Simulation summary

Q: What does HSE06 hybrid DFT give for PbSn2O6 in P21/c?
A: The calculated band gap is 1.74 eV.

Q: What does r²SCAN+D4 give for Ge2SeS in P21/m?
A: The ρ is 4.71 g cm⁻³ and the decomposition energy (negative if stable) is 23 meV atom⁻¹.

Q: What does HSE06 hybrid DFT give for GaLaLi₂S₄ in I4̄2m, tetragonal?
A: The calculated band gap is 3.14 eV.

Q: What does r2SCAN meta-GGA give for the (331) surface of Sr2Ta2O7 in Fd-3m (remark: may be polar)?
A: The surface energy γ is 1.46 J/m^2.

Q: What does r²SCAN+U+rVV10 give for NiMgO₂ in R3̄m, rhombohedral?
A: The mean atomic volume is 9.1 A^3/atom.

Q: What does r2SCAN meta-GGA give for AlTaO4 in I41md (temperature: 300)?
A: The lattice thermal conductivity along the most conductive direction at 300 K (BTE, r2SCAN) is 11.02 W m-1 K-1, the isotopically pure average lattice thermal conductivity at 300 K (r2SCAN, BTE) is 10.88 W m-1 K-1, the 4-phonon to total scattering rate ratio for heat-carrying modes (phonon BTE, r2SCAN, 300 K) is 4.9 %, the MFP below which phonons contribute 50% of κ_lat at 300 K (r²SCAN, BTE) is 38.0 nm, the a-axis lattice thermal conductivity at 300 K (r2SCAN, phonon BTE) is 11.02 W m-1 K-1 and the b-axis lattice thermal conductivity at 300 K from the Boltzmann transport equation with r2SCAN is 11.02 W m-1 K-1.
In the lab, AlTaO4 (C2/m) shows a thermal conductivity of 3.9 W/(m K) (polycrystal, 94.5% dense, 298 K, laser flash with DSC heat capacity).

Task: estimate the r²SCAN+U result for VCa₄O₅ in I4/m, tetragonal.
Answer: B0 126 GPa

Task: estimate the DD-RSH-CAM with spin-orbit coupling result for SnRb₂Te₄ in P2₁/m, monoclinic.
Answer: calculated DD-RSH-CAM minimum direct gap minus fundamental gap 0.33 eV

Q: What does r²SCAN, at 300 K with vibrations give for AlB2-type YB₂?
A: The r2SCAN volume at 300 K including vibrational effects is 12.28 A^3/atom.
Experimentally, it has a volume of 12.12 Å³/atom (diffraction).

Q: What does Boltzmann equation in r²SCAN give for ScVB₂O₆ in R3̄, rhombohedral (temperature: 300) (remark: without scattering by spins)?
A: The directionally averaged lattice thermal conductivity κL at 300 K from the r2SCAN phonon BTE is 19.66 W m-1 K-1, the smallest eigenvalue of the κL tensor at 300 K (r2SCAN-BTE) is 18.11 W m-1 K-1 and the ratio of κL in the most conductive direction to that in the least conductive at 300 K (Boltzmann transport, r²SCAN) is 1.13.

Q: What does r2SCAN meta-GGA give for LuNa₂S₂ in P3̄m1, trigonal?
A: The reflectivity difference ΔR between polarisations at λ = 633 nm is 16 points.

Task: estimate the GGA-PBEsol result for the (0001) surface of Sc2Hf3BP3 in P63/mcm.
Answer: work function 2.90 eV

Task: estimate the strained cells' stresses (r²SCAN+rVV10) result for PdS₂ in P2₁/c, monoclinic (temperature: 600, bands: hse06, carriers: electrons, doping: 19).
Answer: P-wave modulus (AMSET input) 82 GPa

Task: estimate the r2SCAN meta-GGA result for RbLi2I2Br in Pmn21.
Answer: ε_elec from r2SCAN 2.76

Q: What does r2SCAN meta-GGA give for Rh₃Mg₂Dy in P3̄m1, trigonal?
A: The intrinsic resistivity at 300 K is 6.5 μΩ·cm.

Q: What does r²SCAN+rVV10 give for BaAu2Bi2 in I4/mmm?
A: The ħω_p,a is 6.68 eV, the intraband plasma frequency for b-axis polarisation is 6.68 eV, the ħω_p,c is 2.00 eV and the largest principal value of the plasma frequency tensor is 6.68 eV.

Q: What does r2SCAN meta-GGA give for the (110) surface of Cs2Rb4O in I4/mmm?
A: The surface energy γ is 0.08 J/m^2.

Task: estimate the r²SCAN+rVV10 result for the (10-12) surface of CsKAs in P63/mmc (remark: perhaps lowered by a distortion).
Answer: surface energy γ 0.33 J/m^2

Task: estimate the HSE06 hybrid DFT result for V₂SrO₅ in Pmmn, orthorhombic.
Answer: phonon mean free path at 50% cumulative lattice thermal conductivity at 300 K (BTE, HSE06) 24.0 nm and four-phonon scattering fraction for heat-carrying phonons at 300 K (BTE, HSE06) 6.3 %

Task: estimate the GGA-PBEsol result for WTi₃C₄ in C2/m, monoclinic.
Answer: total magnetic moment per atom 0.00 μ_B/atom

Task: estimate the r²SCAN+rVV10 result for ZnCu₃Li₈Ge₄ in P4̄3m, cubic.
Answer: B0 67 GPa

Task: estimate the r2SCAN meta-GGA result for PdSi₆As₂ in R3̄m, rhombohedral.
Answer: calculated band gap 0.00 eV

Task: estimate the r2SCAN meta-GGA result for SbAsSe₃ in P2₁/c, monoclinic.
Answer: shear modulus 9 GPa and E 22 GPa

Q: What does r²SCAN's bands fitted to HSE06's (with spin-orbit coupling) give for ZrBa₂Te₂Se₂ in Pbam, orthorhombic (temperature: 900, bands: hse06, carriers: electrons, doping: 19)?
A: The SOC-included HSE06 gap of the input bands is 1.07 eV.

Q: What does Boltzmann equation in r²SCAN give for CoLaTeO₆ in P6₃22, hexagonal (temperature: 300)?
A: The directionally averaged lattice thermal conductivity κL at 300 K from the r2SCAN phonon BTE is 12.23 W m-1 K-1, the smallest eigenvalue of the κL tensor at 300 K (r2SCAN-BTE) is 10.40 W m-1 K-1, the ratio of κL in the most conductive direction to that in the least conductive at 300 K (Boltzmann transport, r²SCAN) is 1.26, the r2SCAN Boltzmann-equation mean phonon linewidth relative to frequency at 300 K is 0.69 % and the ratio of coherence conductivity κc to total lattice thermal conductivity κL at 300 K (BTE with the r2SCAN functional) is 1.73 %.

Task: estimate the r2SCAN meta-GGA result for the lonsdaleite Si(0001) surface.
Answer: surface energy γ 1.80 J/m^2
When Si (Fd-3m) is measured, the surface energy is 1.24 J/m² (single crystal, solid-vapour).

Task: estimate the r2SCAN meta-GGA result for ZrBe₄SrO₇ in P6₃mc, hexagonal.
Answer: mean atomic volume 9.4 A^3/atom

Q: What does r2SCAN meta-GGA give for Nb₂Ta₂SnTi₃Al₄O₂₄ in Pm, monoclinic?
A: The calculated band gap is 2.58 eV.

Q: What does r2SCAN meta-GGA give for BePtMn in I4mm, tetragonal?
A: The shear modulus is 71 GPa and the E is 183 GPa.

Q: What does HSE06 hybrid DFT give for Cd₅Cu₂Cs₄S₈ in C2, monoclinic (temperature: 300)?
A: The lattice thermal conductivity along the most conductive direction at 300 K from the Boltzmann transport equation with HSE06 is 0.51 W m-1 K-1, the orientation-averaged phonon thermal conductivity at 300 K excluding phonon-isotope scattering (BTE with the HSE06 hybrid functional) is 0.45 W m-1 K-1, the four-phonon scattering fraction for heat-carrying phonons at 300 K (BTE, HSE06) is 23.3 %, the phonon mean free path at 50% cumulative lattice thermal conductivity at 300 K (BTE, HSE06) is 4.6 nm, the lattice thermal conductivity along the a axis at 300 K from the Boltzmann transport equation with HSE06 is 0.51 W m-1 K-1 and the phonon thermal conductivity along c at 300 K from Boltzmann transport calculations with the HSE06 hybrid functional is 0.38 W m-1 K-1.

Task: estimate the r2SCAN meta-GGA result for Zr₆ScN₈ in Fm3̄m, cubic.
Answer: heat of formation -1.90 eV/atom

Task: estimate the r²SCAN+rVV10 with the gap of HSE06, with independent particles result for InKTe₂ in I4/mcm, tetragonal.
Answer: film extinction coefficient at 248 nm 1.47 and film refractive index at 248 nm 2.94